First-principles data

Hg2ZnTe3(11-20) surface [P3m1], 6.7 Å film / DFT-HSE06 (remark: doubtful: it includes the strain energy of another functional's geometry) / γ_surf: 0.17 J/m2
Zr4SnS8 [R-3m], Bi substituting for Zr (site 1 of 2), 1 in 8 / DFT-HSE06 / substitution energy: 4.01 eV
SrCa3Sc2Ag8Ge6 [Fmm2] / DFT-PBEsol / heat of formation: -0.37 eV/atom
BaPbIn4O8 [P2/m] / DFT (LDA) (remark: doubtful: it includes the strain energy of another functional's geometry) / heat of formation: -1.85 eV/atom
LiSH [Ama2] / DFT-HSE06 / lattice parameter a: 6.135 Å / unit-cell parameter b: 5.584 Å / c: 5.517 Å / density ρ: 1.406 g/cm^3 / avg. NN distance rNN: 1.722 Å / mean shortest distance from S to any other atom: 1.339 Å; vs expt.: a = 6.157, b = 5.618, c = 5.515 Å (diffraction, on the paper's own axes); LiSH (P42/mmc): density = 1.38 g/cm³
Cd2Hg2S3Se [Pm] / DFT-r2SCAN / bulk modulus B: 57 GPa
BaRuPF [P4/nmm], (100) surface, 10.2 Å film / EV93 / E_vac − EF: 2.79 eV
Ti4SiCN [Cmc21] / PET-OMAD-S (machine-learned potential) / heat of formation: -1.20 eV/atom
Ta3Nb3W2C4 [P3m1], Pb dopant on a Ta site (site 2 of 3), 1 in 12 / DFT-r2SCAN / lattice parameter a: 3.105 Å / c: 19.69 Å / mean dopant–neighbour distance over the 3 closest atoms: 2.616 Å / per-atom volume change ΔV/V0: 1.116 %
HfTi5N4 [P-1], neutral vacancy on the N sublattice (next to 1 Hf and 5 Ti), 30-atom cell, from the pure elements / DFT-HSE06 (remark: doubtful: it includes the strain energy of another functional's geometry) / defect formation energy: 4.10 eV
K2Sb2STeSe2 [P1] / DFT-HSE06 / atomic volume: 35.1 Å^3/atom
Pt5NiAs [Pmmm], P substituting for As, 1 in 4 / DFT-PBEsol / lattice parameter a: 3.863 Å / unit-cell parameter b: 3.868 Å / c: 7.031 Å / mean dopant–neighbour distance over the 8 closest atoms: 2.445 Å / per-atom volume change ΔV/V0: -1.177 %
Ca4PdN2 [Cmcm], Sr dopant on a Ca site (4-fold site), 1 in 16 / r2SCAN+SOC (remark: doubtful: it includes the strain energy of another functional's geometry) / substitution energy: 0.21 eV
AgSO4 [I-4], N dopant on an O site, 1 in 16 / SevenNet-l3i5 (machine-learned potential) / substitution energy: 3.62 eV
SnGe2Si5 [Pm] / DFT-PBEsol / calculated energy gap between occupied and unoccupied states: 0.000 eV
SrCaN4 [C2], Lu dopant on a Sr site, 1 in 4 / r2SCAN-L (remark: doubtful: it includes the strain energy of another functional's geometry) / substitution energy: -0.36 eV
Ti2PtPd [Cmmm], neutral vacancy on the Ti sublattice, 32-atom cell, from the pure elements / DFT-r2SCAN / defect formation energy: 1.81 eV
NbCu2 [I4/mmm] / PET-OMAD-S (machine-learned potential) / heat of formation: 0.06 eV/atom
Hf2Pt9Bi [P4/mmm], neutral Pt vacancy (site 3 of 4), 24-atom cell / DFT-PBEsol / density of states N(E) averaged over approximately EF ± 0.4 eV: 0.427 states/eV per atom
Ga5Al3TeSe7 [P3m1] / HSE06+D3(BJ) / calculated max. energy gap near EF: 1.087 eV / calculated energy gap between occupied and unoccupied states: 1.087 eV
MnPt7Ge2Bi2 [I4/mmm] / WC / density of states N(E) averaged over approximately EF ± 0.4 eV: 0.544 states/eV per atom / spin polarization ratio near the Fermi energy: 10.83 % / largest on-site spin moment: 3.668 μB
B2 CaHg(110) surface, 15.8 Å film / rev-vdW-DF2 / density of states N(E) averaged over approximately EF ± 0.2 eV: 0.659 states/eV per atom
CdHg3S2Te2(11-20) surface [R3m], 4.4 Å film / DFT (LDA) / calculated bandgap energy: 1.44 eV
Zr4CoCu3 [Pmm2], neutral vacancy on the Zr sublattice (next to 7 Cu), 32-atom cell, from the pure elements / DFT (LDA) (remark: doubtful: it includes the strain energy of another functional's geometry) / defect formation energy: 3.44 eV
Pd8TeS [P-4] / DFT-r2SCAN / bulk modulus B: 148 GPa
Ca8Al11NiO26 [P-4] / DFT-PBEsol / largest on-site spin moment: 1.827 μB
CoPtNi2Si5(11-20) surface [P3m1], 3.7 Å film / DFT-PBEsol / net magnetization: 0.13 Bohr magnetons per atom
LiSrCuF6 [P312], O dopant on a F site, 1 in 18 / v2-sregTM / net μ_spin per cell: 7.011 μB / largest on-site spin moment: 1.156 μB
La4H8BrCl3 [Pm] / HSE06+D3 / calculated bandgap energy: 3.19 eV
CuSnSb [P3m1], neutral Sn self-interstitial, 27-atom cell / DFT-r2SCAN / density of states N(E) averaged over approximately EF ± 0.4 eV: 0.424 states/eV per atom
Sc3Sb2Te [P63/mmc], neutral Te-on-Sc antisite (next to 6 Sb), 48-atom cell / r2SCAN+SOC / density of states N(E) averaged over approximately EF ± 0.4 eV: 0.509 states/eV per atom
GaAl2P3(10-10) surface [P31m], 17.3 Å film / PBEsol+D3 (remark: doubtful: it includes the strain energy of another functional's geometry) / γ_surf: 1.00 J/m2